Simulation summary

1. cubic CaTiO3 (Pm-3m), +1% biaxial strain in the (001) plane: PET-OMat-S (machine-learned potential) volume 11.9 Å3/atom; vs experimental value: unstrained CaTiO3 (Pnma): volume 11.18 Å³/atom (298 K, diffraction)
2. gamma-silicon nitride, external pressure of 4.5 GPa: HSE06@PBE theoretical E_g^dir 4.827 eV; vs experimental value: Si3N4 (γ, spinel, Fd-3m) at ambient pressure: band gap 5.05 eV
3. SiGe (P-3m1), +0.8% biaxial strain in the (11-20) plane: Tersoff (force field) (remark: without LO-TO splitting) highest-frequency Γ mode without LO–TO splitting 501 cm-1; vs experimental value: Si0.5Ge0.5 (diamond-type random alloy, Fd-3m): highest zone-centre phonon 490 cm⁻¹ (film, 300 K, Raman scattering)
4. SnHgSe2 (R-3m): DFT-PBEsol volume 24.3 Å3/atom